Simulation summary

[PBEsol] AgCuPdSn in Pmm2: calculated band gap = 0.0 eV
[PBE] Cs2Rb2Cl3Br in P4mm, +1.6% biaxial strain in the (100) plane, other dimensions held: calculated band gap = 4.4 eV
[HSE06@PBE] cubic perovskite lead metastannate: calculated band gap = 3.0 eV [observed: PbSnO3 (Fd-3m): band gap = 2.8 eV (powder, UV-vis diffuse reflectance)]
[PBE] Cu2ScGaO4 in P-3m1: calculated band gap = 1.0 eV
[HSE06] Pb2HfTiO6 in R3m: calculated band gap = 3.8 eV
[PBEsol] AgSb in P63/mmc: calculated band gap = 0.0 eV
[r2SCAN] LaRh3B in Pm-3m, at 4 GPa: calculated band gap = 0.0 eV [observed: LaRh3B (Pm-3m) at ambient pressure: band gap = 0 eV (a metal, no gap)]
[mBJ] Bi2FeAlO6 in R3 (remark: not the ground state): calculated band gap = 2.3 eV
[HSEsol] Cu2HgSnS4 in I-4: calculated band gap = 0.5 eV [observed: Cu2HgSnS4 (I-42m): optical gap = 0.9 eV (at an unstated temperature)]
[rev-vdW-DF2] CoNi3Ge2Si2 in Pm, (001) biaxial strain, ε = +0.5%: calculated band gap = 0.0 eV
[WC] LiZnAuSn in F-43m, at 4.5 GPa: calculated band gap = 0.0 eV
[HSE06@PBE] cubic perovskite rubidium zinc fluoride, shear strain of +2.25% between the [110] and [001] directions: calculated band gap = 6.3 eV